First-principles data

Calculations on ZrTi2NbN4 (P2/m) with r²SCAN yield an electronic density of states near the Fermi level (within about 0.2 eV) of 0.405 states/eV per atom. Calculations on GeSi3C3Sn (P3m1) (+1% uniaxial strain along [1-100], other dimensions held) with revPBE+D3(BJ) yield an electronic density of states near the Fermi level (within about 0.2 eV) of 0.159 states/eV per atom. With LDA, we obtain for A15 Nb3Al (Pm-3n) (+1% uniaxial strain along [110]) (remark: doubtful: the cells may differ in a second way, such as a distortion that only some of them made, so their differences needn't come from the stated change) an electronic density of states near the Fermi level (within about 0.2 eV) of 1.442 states/eV per atom. Calculations on Pd3IrPt2Ge3 (Pm) (-1.5% biaxial strain in the (010) plane) with r2SCAN+rVV10 yield an electronic density of states near the Fermi level (within about 0.2 eV) of 0.272 states/eV per atom. With PBEsol, we obtain for Fe3PtCo2 (P4/mmm) an electronic density of states near the Fermi level (within about 0.2 eV) of 0.716 states/eV per atom, a spin polarization ratio near the Fermi energy of -54.13 % and a largest local magnetic moment (spin contribution) of 2.832 μB. With MS2, we obtain for a freestanding sheet of NbSnSe2Te2 (in-plane strain: +2.4%, biaxial) an electronic density of states near the Fermi level (within about 0.2 eV) of 0.423 states/eV per atom. With PBEsol, we obtain for L10 NiFe (P4/mmm) an electronic density of states near the Fermi level (within about 0.2 eV) of 0.621 states/eV per atom, an average v_F of 4.495 10⁵ m/s, a spin polarization ratio near the Fermi energy of -35.27 % and a largest local magnetic moment (spin contribution) of 2.564 μB. Measurements on NiFe (alloy, Fm-3m) find an ordered moment of 2.6 μB (for Fe, neutron diffuse scattering). With PBEsol, we obtain for CoNiGe2 (Pmn21) an electronic density of states near the Fermi level (within about 0.2 eV) of 0.369 states/eV per atom. Calculations on Mo6PtAl (Pm-3) (uniaxially strained by -3% along [110]) with PBE yield an electronic density of states near the Fermi level (within about 0.2 eV) of 0.543 states/eV per atom. Calculations on MnIrNiIn (F-43m) with PBE yield an electronic density of states near the Fermi level (within about 0.2 eV) of 0.618 states/eV per atom, an average v_F of 3.912 10⁵ m/s, a spin polarization ratio near the Fermi energy of -25.37 % and a largest local magnetic moment (spin contribution) of 3.567 μB. Calculations on hexagonal close-packed ruthenium metal (+2.25% biaxial strain parallel to (0001), zero out-of-plane strain) with rev-vdW-DF2 yield an electronic density of states near the Fermi level (within about 0.2 eV) of 0.844 states/eV per atom, an average v_F of 6.473 10⁵ m/s, a strain energy of 30.83 meV per atom and a ⟨σ_∥⟩ (tension positive) of 15.00 GPa. With PBEsol, we obtain for WC-type tantalum monocarbide an electronic density of states near the Fermi level (within about 0.2 eV) of 0.809 states/eV per atom and an average v_F of 3.762 10⁵ m/s. With WC, we obtain for niobium indium carbide MAX phase (+0.75% (11-20) biaxial strain) an electronic density of states near the Fermi level (within about 0.2 eV) of 0.463 states/eV per atom. Calculations on C15 TaV2 (Fd-3m) (+0.75% uniaxial strain along [001]) with PBE (remark: doubtful: the average over energy may be far from the value at the Fermi level itself, and can even change the other way) yield an electronic density of states near the Fermi level (within about 0.2 eV) of 1.363 states/eV per atom. With SCAN, we obtain for CoNi3 (P63/mmc) an electronic density of states near the Fermi level (within about 0.2 eV) of 1.203 states/eV per atom, a spin polarization ratio near the Fermi energy of -78.74 % and a largest local magnetic moment (spin contribution) of 2.050 μB. In the lab, CoNi3 (Fm-3m) shows an ordered moment of 1.9 μB (for Co, neutron diffraction). With PBE, we obtain for W2CoNi (Pmmm) an electronic density of states near the Fermi level (within about 0.2 eV) of 0.711 states/eV per atom and an average v_F of 3.635 10⁵ m/s. With PBE, we obtain for CsCl-type RuSi (Pm-3m) (+1% biaxial strain in the (001) plane) (remark: doubtful: the k-mesh, or the interpolation on it, may be too coarse) an electronic density of states near the Fermi level (within about 0.2 eV) of 0.142 states/eV per atom. Calculations on Ru2Rh (C2/c) (-2.4% uniaxial strain along [001]) with r²SCAN yield an electronic density of states near the Fermi level (within about 0.2 eV) of 0.840 states/eV per atom, a strain energy of 10.78 meV per atom and a longitudinal stress in uniaxial tension (+) or compression (−) of -10.45 GPa. Calculations on WMo6 (R-3) (-2% biaxial strain in the (0001) plane) with PBEsol yield an electronic density of states near the Fermi level (within about 0.2 eV) of 0.591 states/eV per atom, a strain energy of 17.12 meV per atom and a ⟨σ_∥⟩ (tension positive) of -8.934 GPa. Calculations on alpha-Sn (Fd-3m) with PBEsol+SOC (remark: doubtful) yield an electronic density of states near the Fermi level (within about 0.2 eV) of 0.075 states/eV per atom. With SCAN, we obtain for TaWN2 (P-6m2) an electronic density of states near the Fermi level (within about 0.2 eV) of 0.391 states/eV per atom and an average v_F of 5.837 10⁵ m/s. With MS2, we obtain for a freestanding sheet of WReS4 (remark: doubtful: the cell may not be fully relaxed) an electronic density of states near the Fermi level (within about 0.2 eV) of 0.562 states/eV per atom. With PBE, we obtain for TiW2 (I4/mmm) an electronic density of states near the Fermi level (within about 0.2 eV) of 0.940 states/eV per atom and an average v_F of 4.443 10⁵ m/s. Calculations on Pd3PtAl3Ge (R3) (+1.6% biaxial strain in the (0001) plane) with PBE yield an electronic density of states near the Fermi level (within about 0.2 eV) of 0.244 states/eV per atom, a strain energy of 5.675 meV per atom and a ⟨σ_∥⟩ (tension positive) of 3.648 GPa.